First-principles data

- TiSi2O6 [C222], -1.6% uniaxial strain along [010]: PET-OMat-S (machine-learned potential) volume per atom 15.9 Å^3/atom
- Zr2TaC [No. 194]: PET-OMat-S (machine-learned potential) min. optical phonon freq. at Γ (imag. as negative) 37.72 cm-1
- cadmium gallium selenide [No. 82], constrained to the CdGa2S4 lattice: PBEsol K0 70 GPa [measured: unstrained CdGa2Se4 (I-4): bulk modulus 41.5 GPa (experimental value quoted from Grzechnik et al.)]
- ordered BiSbSe0.5TeS1.5, 2D sheet: r2SCAN+rVV10 (remark: doubtful) ionization potential 5.45 eV